Calculated properties

When monoclinic V3O6H (space group Cm) is calculated with HSE06, the computed E_gap is 1.5 eV.

We ran r²SCAN+U on RuVO5 (space group P4/n) and found that its mass per unit volume is 4.70 g/cm3 and its energy above the lowest-energy combination of other phases is 45 meV atom⁻¹.

We ran HSE06 on tetragonal MnB2O4 (space group I-4) and found that its net spin moment is 0.0 μB per atom.

When vacancy-ordered double perovskite potassium hexachlorohafnate is calculated with HSE06, the computed minimum direct band gap is 5.33 eV.

We ran r²SCAN+D4 on trigonal Bi2Ge2TeSe2S2 (space group P-3m1) and found that its heat of formation is -0.3 eV per atom.

When orthorhombic Ag2Cu3Ru2Y12 (space group Imm2) (ISPIN = 1) is calculated with r2SCAN, the mass per unit volume is 5.79 g/cm3, the E_coh is 4.38 eV per atom and the DOS at EF is 0.929 per eV per atom.

When tetragonal lithium cyanamide (space group I4/mmm) is calculated with PBE, the net spin moment is 0.0 μB per atom.

When orthorhombic lithium manganese oxide (space group Imma) (start: r²SCAN) is calculated with DFT (r²SCAN), the Eg (r2SCAN starting point of G0W0) is 0.28 eV.

When defect chalcopyrite mercury gallium selenide is calculated with DD-r²SCANH with spin-orbit coupling, the computed E_gap is 2.0 eV. Measurements on HgGa2Se4 (I-4) find a band gap of 2.08 eV (experimental column of Table 2).

When rhombohedral CNI (space group R3m) is calculated with rev-vdW-DF2, the mass per unit volume is 3.34 g/cm3.

We ran r2SCAN on orthorhombic Si2BON3 (space group Ima2) and found that its volume is 13 Å³/atom.

We ran r²SCAN+rVV10 on yellow-phase cesium lead iodide and found that its Pb s character of the valence band edge is 12 %.

We ran r2SCAN on tetragonal Bi4Y3O8Cl5 (space group P4mm) and found that its volume is 18 Å³/atom.

When orthorhombic YSbO3 (space group Pnma) is calculated with HSE06, the computed E_gap is 3.5 eV.

We ran HSEsol on Li2PbF6 (space group P-31m) and found that its net spin moment is 0.0 μB per atom.

We ran r2SCAN on tetragonal PtMo (space group P4/mmm) and found that its volume is 15 Å³/atom.

When tetragonal InKRb2F6 is calculated with r2SCAN, the heat of formation is -3.0 eV per atom.

We ran r2SCAN on Li2HgPd2O4 (space group C2/m) and found that its bulk elastic modulus is 82 GPa.

When zinc-blende lithium chloride is calculated with PBE, the volume is 21 Å³/atom. Measurements on LiCl (Fm-3m) find a volume of 17.00 Å³/atom (diffraction).

We ran PBE on orthorhombic PdNbSi (space group Pnma) and found that its volume is 15 Å³/atom.

When monoclinic Mn3B10 (space group C2/m) is calculated with r2SCAN, the mass per unit volume is 4.74 g/cm3, the energy above the lowest-energy combination of other phases is 26 meV atom⁻¹, the E_coh is 5.74 eV per atom and the DOS at EF is 0.08 per eV per atom.

We ran HSE06 on K3AuO (space group Cmcm) and found that its computed minimum direct band gap is 1.72 eV.

When Ba2LuWO6 (space group R-3m) is calculated with r²SCAN+U, the volume is 15 Å³/atom.

When hexagonal NiEuP (space group P63/mmc) is calculated with r2SCAN, the mass per unit volume is 7.26 g/cm3, the energy above the lowest-energy combination of other phases is -72 meV atom⁻¹, the E_coh is 4.50 eV per atom and the DOS at EF is 1.12 per eV per atom.

We ran r2SCAN on tetragonal PdFe6LiN2 (space group P4/mmm) and found that its mass per unit volume is 7.13 g/cm3, its energy above the lowest-energy combination of other phases is 40 meV atom⁻¹, its E_coh is 4.49 eV per atom and its DOS at EF is 0.40 per eV per atom.

We ran r2SCAN on hexagonal LuCsSe2 (space group P63/mmc) and found that its volume is 31 Å³/atom.

We ran r²SCAN+U on rhombohedral HfFe3Sr4O12 (space group R-3) and found that its net spin moment is 0.6 μB per atom.

When hexagonal Pt2NiHo3Ge3 (space group P-62m) is calculated with PBE (remark: 4f moments left out), the net spin moment is 0.0 μB per atom.

When TiPdBe (space group Pnma) is calculated with r2SCAN, the bulk elastic modulus is 158 GPa.

When orthorhombic LuTlCsF5 (space group C2221) is calculated with PBE, the heat of formation is -3.1 eV per atom.

We ran HSE06+D3 on rhombohedral bismuth selenoiodide (space group R3m) and found that its heat of formation is -0.4 eV per atom. Experiment gives BiSeI (Pnma) a formation enthalpy of -102.4 kJ/mol (powder, 298 K, EMF with an ionic-liquid electrolyte).

We ran r2SCAN on monoclinic lithium cobalt oxide (space group C2/m) and found that its net spin moment is 0.2 μB per atom.